DFT results

ordered Ti$_4$Sn$_{0.5}$Ge$_{0.5}$N$_2$O (#44), -3.6% (001) biaxial strain by DFT (r2SCAN) => cell length a 2.930 Å, lattice constant b 22.47 Å, c-axis length 5.417 Å, calculated density 6.167 g/cc, mean nearest-neighbour distance 2.141 Å, shortest O nearest-neighbour distance 2.177 Å
Ba$_3$ZrTi$_2$O$_9$ (#65), pressurized to 6 GPa by DFT (r2SCAN) => cell length a 5.679 Å, lattice constant b 17.04 Å, c-axis length 4.045 Å, calculated density 6.305 g/cc, mean nearest-neighbour distance 2.137 Å
Hf4ZrTiN4O6 (Cm), at 2 GPa by DFT (r2SCAN) => cell length a 10.34 Å, lattice constant b 3.975 Å, c-axis length 10.43 Å, calculated density 7.788 g/cc, mean nearest-neighbour distance 2.046 Å, shortest N nearest-neighbour distance 2.022 Å
TaSn$_2$SSe$_5$ (#156), -2.25% (0001) biaxial strain by r²SCAN+D3(BJ) => cell length a 3.608 Å, c-axis length 18.78 Å, calculated density 6.632 g/cc, mean nearest-neighbour distance 2.620 Å, shortest Sn nearest-neighbour distance 2.561 Å, maximum distance from Sn to its first-shell neighbors 2.655 Å
MgZn$_3$Cd$_2$S$_2$Se$_4$ (#8) by DFT (r2SCAN) => cell length a 21.35 Å, lattice constant b 4.056 Å, c-axis length 6.683 Å, calculated density 4.737 g/cc, mean nearest-neighbour distance 2.449 Å, angle β between the conventional lattice vectors a and c 90.12 degrees
InGaAs2 (P3m1) by DFT (r2SCAN) => cell length a 4.150 Å, c-axis length 20.61 Å, calculated density 5.421 g/cc, mean nearest-neighbour distance 2.523 Å, shortest In nearest-neighbour distance 2.589 Å, maximum distance from In to its first-shell neighbors 2.649 Å
Ca$_3$WO$_6$ (#14), uniaxially strained by -1.2% along [100] by DFT (r2SCAN) => cell length a 5.478 Å, lattice constant b 5.857 Å, c-axis length 9.701 Å, calculated density 5.153 g/cc, mean nearest-neighbour distance 2.041 Å, shortest W nearest-neighbour distance 1.919 Å [lab value: Ca3WO6 (P21/c): a = 5.546, b = 5.809 Å (powder X-ray diffraction, on the paper's own axes)]
VTiTaC$_3$ (#44) by DFT (r2SCAN) => cell length a 3.063 Å, lattice constant b 4.338 Å, c-axis length 9.155 Å, calculated density 8.622 g/cc, mean nearest-neighbour distance 2.139 Å
2H-SrNiO$_3$, +1.6% (11-20) biaxial strain by hybrid DFT (HSE06) => cell length a 5.439 Å, c-axis length 4.808 Å, calculated density 5.303 g/cc, mean nearest-neighbour distance 2.018 Å, shortest Ni nearest-neighbour distance 1.854 Å, maximum distance from Ni to its first-shell neighbors 1.855 Å [lab value: unstrained SrNiO3 (P63/mmc): a = 5.355, c = 4.86 Å]
AlNi2Cu5 (C2/m), at 15 GPa by DFT (r2SCAN) => cell length a 7.912 Å, lattice constant b 3.455 Å, c-axis length 6.903 Å, calculated density 9.041 g/cc, mean nearest-neighbour distance 2.431 Å, shortest Al nearest-neighbour distance 2.426 Å
AgCu$_4$NiSn$_2$ (#6) by DFT (r2SCAN) => cell length a 5.486 Å, lattice constant b 4.338 Å, c-axis length 5.531 Å, calculated density 9.346 g/cc, mean nearest-neighbour distance 2.602 Å, angle β between the conventional lattice vectors a and c 117.3 degrees
NiAgCu$_{12}$Ge$_2$ (#44) by DFT (r2SCAN) => cell length a 5.174 Å, lattice constant b 8.442 Å, c-axis length 8.931 Å, calculated density 9.147 g/cc, mean nearest-neighbour distance 2.525 Å, shortest Cu nearest-neighbour distance 2.501 Å
Sn3Pb2Si3 (P3m1), at 4 GPa by DFT (r2SCAN) => cell length a 4.302 Å, c-axis length 14.20 Å, calculated density 6.234 g/cc, mean nearest-neighbour distance 2.581 Å, shortest Pb nearest-neighbour distance 2.631 Å, maximum distance from Pb to its first-shell neighbors 2.856 Å
AgSn (P6/mmm) by DFT (r2SCAN) => cell length a 5.801 Å, c-axis length 4.929 Å, calculated density 7.858 g/cc, mean nearest-neighbour distance 2.927 Å
Mo3RuIrPt (No. 38), under uniaxial strain of +1.2% in the [001] direction by DFT (r2SCAN) => cell length a 8.929 Å, lattice constant b 2.746 Å, c-axis length 14.63 Å, calculated density 14.38 g/cc, mean nearest-neighbour distance 2.729 Å, shortest Pt nearest-neighbour distance 2.746 Å
Mg$_4$Zn$_3$O$_7$ (#166), pressurized to 4 GPa by DFT (r2SCAN) => cell length a 2.972 Å, c-axis length 50.91 Å, calculated density 5.186 g/cc, mean nearest-neighbour distance 2.091 Å, shortest O nearest-neighbour distance 2.077 Å, maximum distance from O to its first-shell neighbors 2.125 Å
ordered Hf$_{0.5}$Zr$_{0.5}$I$_2$Cl (#5), -2% (001) biaxial strain by r²SCAN+D3(BJ) => cell length a 7.139 Å, lattice constant b 12.15 Å, c-axis length 6.305 Å, calculated density 5.152 g/cc, mean nearest-neighbour distance 2.703 Å, shortest Hf nearest-neighbour distance 2.516 Å
MnAl12 (Im-3), -0.75% uniaxial strain along [111] by DFT (r2SCAN) => cell length a 7.395 Å, calculated density 3.111 g/cc, mean nearest-neighbour distance 2.637 Å, shortest Al nearest-neighbour distance 2.630 Å, maximum distance from Al to its first-shell neighbors 2.887 Å, ⟨ε$_⊥$⟩ 0.144 % [lab value: unstrained MnAl12 (1/0 cubic approximant, Im-3): a = 7.5 Å]
TaGe$_2$ (#62), uniaxially strained by +1.5% along [100] by DFT (r2SCAN) => cell length a 6.581 Å, lattice constant b 3.467 Å, c-axis length 8.922 Å, calculated density 10.64 g/cc, mean nearest-neighbour distance 2.637 Å, shortest Ta nearest-neighbour distance 2.656 Å [lab value: unstrained TaGe2 (CrSi2 type, P6222): density 11.392 g/cm³ (X-ray density)]
fcc Ar (#225), pressurized to 1.5 GPa by HSE06+D3 => cell length a 5.057 Å, calculated density 2.052 g/cc, mean nearest-neighbour distance 3.576 Å, shortest Ar nearest-neighbour distance 3.576 Å, maximum distance from Ar to its first-shell neighbors 3.576 Å, ΔV/V$_0$ -24.21 % [lab value: Ar (fcc, Fm-3m) at ambient pressure: a = 5.31 Å (4 K), density 1.771 g/cm³ (0 K)]
C3H12AlN (R3m) by r²SCAN+rVV10 => cell length a 9.133 Å, calculated density 0.944 g/cc, mean nearest-neighbour distance 1.235 Å
ordered Zr$_{0.75}$Ti$_{0.25}$PtPd$_2$ (#139) by DFT (r2SCAN) => cell length a 7.916 Å, c-axis length 8.055 Å, calculated density 12.85 g/cc, mean nearest-neighbour distance 2.777 Å
Ti$_8$CdCu$_3$ (#12), uniaxially strained by -1.2% along [001] by DFT (r2SCAN) => cell length a 8.412 Å, lattice constant b 8.402 Å, c-axis length 5.810 Å, calculated density 5.940 g/cc, mean nearest-neighbour distance 2.720 Å, shortest Ti nearest-neighbour distance 2.679 Å
rorisite (CaFCl) (P4/nmm), -2.4% biaxial strain in the (001) plane by hybrid DFT (HSE06) => cell length a 3.790 Å, c-axis length 7.373 Å, calculated density 2.964 g/cc, mean nearest-neighbour distance 2.530 Å, shortest Cl nearest-neighbour distance 2.925 Å, maximum distance from Cl to its first-shell neighbors 3.539 Å [lab value: unstrained CaFCl (rorisite, P4/nmm): a = 3.89, c = 6.81 Å]
c-BN by hybrid DFT (HSE06) => cell length a 3.598 Å, calculated density 3.539 g/cc, mean nearest-neighbour distance 1.558 Å, shortest N nearest-neighbour distance 1.558 Å, maximum distance from N to its first-shell neighbors 1.558 Å [lab value: a = 3.612 Å (cubic), density 3.48 g/cm³ (cubic, theoretical full density)]
ScZr2In3 (Cmmm) by DFT (r2SCAN) => cell length a 4.463 Å, lattice constant b 13.42 Å, c-axis length 4.410 Å, calculated density 7.187 g/cc, mean nearest-neighbour distance 3.137 Å
Ba$_2$ZnN$_2$ (#139) by DFT (r2SCAN) => cell length a 4.171 Å, c-axis length 12.94 Å, calculated density 5.430 g/cc, mean nearest-neighbour distance 2.148 Å [lab value: a = 4.152, c = 13.055 Å (diffraction)]
LaBi (#123), pressurized to 4.5 GPa by DFT (r2SCAN) => cell length a 4.195 Å, c-axis length 3.431 Å, calculated density 9.569 g/cc, mean nearest-neighbour distance 3.426 Å, shortest Bi nearest-neighbour distance 3.426 Å, maximum distance from Bi to its first-shell neighbors 3.431 Å
Ga4NP2As (P3m1) by DFT (r2SCAN) => cell length a 3.736 Å, c-axis length 24.58 Å, calculated density 4.804 g/cc, mean nearest-neighbour distance 2.225 Å
post-perovskite MgGeO$_3$, +1% (001) biaxial strain by DFT (r2SCAN) => cell length a 2.838 Å, lattice constant b 9.428 Å, c-axis length 6.903 Å, calculated density 5.211 g/cc, mean nearest-neighbour distance 1.936 Å, shortest Ge nearest-neighbour distance 1.897 Å [lab value: unstrained MgGeO3 (ilmenite, R-3): density 4.97 g/cm³]
Hf$_2$TiPd$_4$P$_4$ (#6) by DFT (r2SCAN) => cell length a 6.368 Å, lattice constant b 3.743 Å, c-axis length 7.424 Å, calculated density 8.958 g/cc, mean nearest-neighbour distance 2.449 Å, angle β between the conventional lattice vectors a and c 91.12 degrees
Pb$_2$FeTaO$_6$ (#123), -3.6% (110) biaxial strain by DFT (r2SCAN) (remark: not the ground state) => cell length a 3.974 Å, c-axis length 7.812 Å, calculated density 10.08 g/cc, mean nearest-neighbour distance 2.096 Å, shortest Fe nearest-neighbour distance 1.970 Å, maximum distance from Fe to its first-shell neighbors 1.987 Å